At the PBE+D3(BJ) level, rhombohedral ScSbTe3 (space group #160) shows a volume per atom of 29.8 Å^3/atom. According to GGA-PBEsol, orthorhombic Fe2CoAg (space group #47) has a calculated density of 9.214 g/cm3, a mean nearest-neighbour (NN) spacing of 2.435 Å, an a of 2.675 Å, a unit-cell parameter b of 3.451 Å, a cell parameter along the c axis of 5.438 Å and a mean distance between the silver site and the 12 closest atoms of 2.691 Å. At the PBE0 level, SnSiO4 (space group Cmmm) (on the lattice of GeSiO4) shows a calculated direct band gap of 6.785 eV. At the r²SCAN level, hexagonal MgS (space group #186) shows a directionally averaged hole effective mass (harmonic mean) of 0.824 m_0. According to r2SCAN+D3(BJ), orthorhombic Sn5ZnO6 (space group #25) (+1% uniaxial strain along [010]) has a me* of 0.41 m_0. According to HSE06@PBE, rhombohedral CsGeCl3 (space group #160) (+0.75% biaxial strain in the (0001) plane) has a calculated Eg of 2.84 eV. At the PET-OMat-S (machine-learned potential) level, monoclinic FeWSn2 (space group #4) shows a formation energy from the elements of 0.40 eV atom⁻¹. At the optB88-vdW level, triclinic Hf2ZrSi3N8 (space group #1) (-2% biaxial strain in the (010) plane) shows a me* of 1.17 m_0. According to GGA-PBEsol, orthorhombic YRe2SiC (space group #63) (+1% uniaxial strain along [001]) has an electronic DOS in a window of about ±0.2 eV centered on the Fermi energy of 0.460 states/eV per atom, an E_strain of 1.084 meV/atom and a tension-positive uniaxial stress of 2.355 GPa. At the PET-OMat-S (machine-learned potential) level, tetragonal NaLaAsI (space group #123) (remark: without LO-TO splitting) shows a highest Γ-point phonon frequency of 168 cm⁻¹. At the vdW-DF-C09 level, VW2NbS8 (space group Pmm2) (remark: doubtful) shows an electronic DOS in a window of about ±0.4 eV centered on the Fermi energy of 0.443 states/eV per atom and a largest atomic spin magnetic moment of 0.014 μ_B. At the GGA-PBE level, a 2D sheet of PdTiMoSe6 (-2.4% biaxial strain in its plane) shows an E_strain of 11.62 meV/atom and an avg. in-plane σ2D (tension > 0) of -2.280 N/m. According to PET-OMat-S (machine-learned potential), monoclinic ordered NbAs0.5P0.5 (space group #8) has a formation energy from the elements of -0.82 eV atom⁻¹. At the PBE0@PBE level, orthorhombic ordered Ga0.5Al0.5P0.5As0.5 (space group #25) (-2.4% uniaxial strain along [010]) shows a calculated direct band gap of 2.576 eV. At the LAK level, tetragonal HfAg (space group #129) shows a volume per atom of 20.5 Å^3/atom. At the GGA-PBEsol level, Zr3Al3C5 (space group P63/mmc) (-3.6% biaxial strain in the (11-20) plane, other dimensions held) shows an electronic DOS in a window of about ±0.4 eV centered on the Fermi energy of 0.093 states/eV per atom, an E_strain of 53.01 meV/atom and a mean in-plane stress σ∥ (positive = tensile) of -21.07 GPa. At the GGA-PBE level, wurtzite MgTe shows an a of 4.609 Å, a cell parameter along the c axis of 7.500 Å, a calculated density of 3.657 g/cm3, a mean nearest-neighbour (NN) spacing of 2.817 Å, a shortest Te–X distance (X in the first shell) of 2.817 Å and a longest Te bond length in the first coordination shell of 2.823 Å. In the lab, MgTe (P63mc) shows a = 4.54, c = 7.395 Å and a density of 3.85 g/cm³ (wurtzite). According to rev-vdW-DF2, monoclinic ordered PbS0.5Se0.25Te0.25 (space group #6) (remark: doubtful) has a directionally averaged hole effective mass (harmonic mean) of 0.358 m_0. According to GGA-PBEsol, a sheet of In5GaTe2Se4 (-3% biaxial strain in its plane) (remark: doubtful) has an electron affinity (EA) of 4.07 eV. At the GGA-PBE level, a 2D sheet of SnSO4 (-1% biaxial strain in its plane) shows an electron affinity (EA) of 3.63 eV. At the GGA-PBEsol level, a sheet of ZrNCl (-0.75% uniaxial strain in its plane, at right angles to a shortest lattice vector) shows a calculated direct band gap of 2.094 eV. At the MACE-MPA-0 (machine-learned potential) level, orthorhombic ordered SrHf0.5Ti0.5O3 (space group #25) (remark: without LO-TO splitting) shows a highest Γ-point phonon frequency of 776 cm⁻¹. At the GGA-PBEsol level, monoclinic ordered Ge0.4Si0.6 (space group #12) (+2.4% biaxial strain in the (001) plane, other dimensions held) (remark: doubtful) shows an E_strain of 14.49 meV/atom. At the r²SCAN level, orthorhombic SnHfSi2O8 (space group #44) (at 5 GPa) shows a directionally averaged hole effective mass (harmonic mean) of 1.554 m_0. According to GGA-PBEsol, nitratine (NaNO3) (+0.75% biaxial strain in the (0001) plane) has a lowest zone-center optical phonon frequency (negative if imaginary) of 69.27 cm⁻¹, an average ε∞ of 2.277, a long-wavelength index of refraction (isotropic average) of 1.509 and a birefringence (ne − no) of -0.231. Experimentally, unstrained NaNO3 (nitratine, R-3c) has a refractive index of 1.5 (at 589 nm, mean refractive index). Experimentally, unstrained NaNO3 (soda-niter, R-3c) has a size of the birefringence of 0.251 (single crystal, at 589 nm). At the PBE+D3(BJ) level, CuSn2Zn3O6 (space group Pmm2) (at 6 GPa) shows an electronic DOS in a window of about ±0.4 eV centered on the Fermi energy of 0.176 states/eV per atom. According to GGA-PBE, cubic Ag3NbS4 (space group #215) (remark: without LO-TO splitting) has a highest Γ-point phonon frequency of 378 cm⁻¹. At the SCAN level, a 2D sheet of Ti3SnSe8 shows a calculated Eg of 0.00 eV. According to r²SCAN, TaNb3O8 (space group Pmmm) (+0.5% biaxial strain in the (001) plane) has a longest Ta bond length in the first coordination shell of 2.063 Å and a strain along the (001) plane normal of -0.223 %. According to HSE06@PBE, Mg2SnSiN4 (space group I-4) (+0.75% uniaxial strain along [100]) has a calculated Eg of 3.51 eV. According to PW91, trigonal Hf2TiCN2 (space group #156) (remark: doubtful: it includes the strain energy of another functional's geometry) has a formation energy from the elements of -1.54 eV atom⁻¹. At the r²SCAN level, trigonal PdPt2 (space group #164) shows a volume per atom of 15.2 Å^3/atom.